{"formula": "ordered CaCuAs0.5Sb0.5", "sg": "P-6m2", "case": "neutral H interstitial, simulation box of 24 atoms", "xc": "HSE", "remark": "doubtful: the average over energy may be far from the value at the Fermi level itself, and can even change the other way", "density of states within about 0.4 eV of the Fermi level [states/eV per atom]": 0.121}
{"formula": "PdRhSc2", "sg": "Immm", "xc": "BEEF-vdW", "density of states within about 0.4 eV of the Fermi level [states/eV per atom]": 0.650}
{"formula": "B2CoN2NiY2", "sg": "P-4m2", "case": "neutral antisite Co on the N sublattice, simulation box of 32 atoms", "xc": "GGA-PBEsol", "density of states within about 0.4 eV of the Fermi level [states/eV per atom]": 0.361}
{"formula": "Ta2RuRhGaAl", "sg": "Amm2", "xc": "GGA-PBEsol", "remark": "doubtful: it relaxed to a cell whose proportions differ from the given one's by over 8%", "density of states within about 0.4 eV of the Fermi level [states/eV per atom]": 0.449, "shear modulus (Hill average) [GPa]": 69.08, "Young's modulus (Hill average) [GPa]": 187.5, "energy of mixing from Ta2Rh2GaAl and Ta2Ru2GaAl in the P-6m2 structure [meV/atom]": -14.15, "Poisson's ratio (Hill average)": 0.357, "longitudinal speed of sound in a polycrystal [km/s]": 5.025}
{"formula": "Hf2Lu5N8Sc", "sg": "Immm", "xc": "GGA-PBEsol", "density of states within about 0.4 eV of the Fermi level [states/eV per atom]": 0.149, "energy of mixing from Sc3HfN4 and Lu3HfN4 in the Cmmm structure [meV/atom]": 14.96}
{"formula": "W2TiVO8", "sg": "Pmm2", "case": "neutral W vacancy (site 2 of 2), 24-atom cell", "xc": "WC", "density of states within about 0.4 eV of the Fermi level [states/eV per atom]": 0.271, "spin polarisation near the Fermi level [%]": 27.04, "net spin moment of the cell [μB]": 2.847, "largest spin moment on one atom [μB]": 0.961}
{"formula": "Zr2Ti5NiSi8", "sg": "Pm", "case": "neutral Ti-on-Si antisite (site 8 of 8), 32-atom cell", "xc": "DFT-LDA", "density of states within about 0.4 eV of the Fermi level [states/eV per atom]": 0.631}
{"formula": "CrNi3", "sg": "P4/mmm", "xc": "GGA-PBEsol", "density of states within about 0.4 eV of the Fermi level [states/eV per atom]": 1.453}
{"formula": "ordered Si0.5Ge0.125Sn0.375", "sg": "Pmm2", "xc": "r2SCAN+rVV10", "density of states within about 0.4 eV of the Fermi level [states/eV per atom]": 0.054}
{"formula": "MgNSr3", "sg": "Pm-3m", "case": "N-site O, substituted fraction x = 1/8", "xc": "HSE", "density of states within about 0.4 eV of the Fermi level [states/eV per atom]": 0.603}
{"formula": "iron monoboride", "sg": "Cmcm", "xc": "r²SCAN", "density of states within about 0.4 eV of the Fermi level [states/eV per atom]": 0.457, "spin polarisation near the Fermi level [%]": -47.50, "largest spin moment on one atom [μB]": 2.046, "experimental value": "FeB (Pnma): ordered moment 1.1 μB (for Fe, 4 K, magnetisation)"}
{"formula": "AsNi5Zr", "sg": "P4/mmm", "xc": "r2SCAN+SOC", "density of states within about 0.4 eV of the Fermi level [states/eV per atom]": 0.418}
{"formula": "Ta2W5MoN8", "sg": "P1", "xc": "GGA-PBEsol", "density of states within about 0.4 eV of the Fermi level [states/eV per atom]": 0.442}
{"formula": "AgHf2Pd3", "sg": "P4mm", "xc": "DFT-LDA", "density of states within about 0.4 eV of the Fermi level [states/eV per atom]": 0.414}
{"formula": "C5Ta4V5W", "sg": "P3m1", "xc": "vdW-DF3-opt2", "density of states within about 0.4 eV of the Fermi level [states/eV per atom]": 0.471}
{"formula": "Co2FeSb2Sc", "sg": "Pmn2_1", "case": "Co-site Rh (next to 1 Fe, 4 Sb and 3 Sc), substituted fraction x = 1/8", "xc": "GGA-PBEsol", "density of states within about 0.4 eV of the Fermi level [states/eV per atom]": 0.526, "spin polarisation near the Fermi level [%]": 32.37, "net spin moment of the cell [μB]": 12, "largest spin moment on one atom [μB]": 2.755}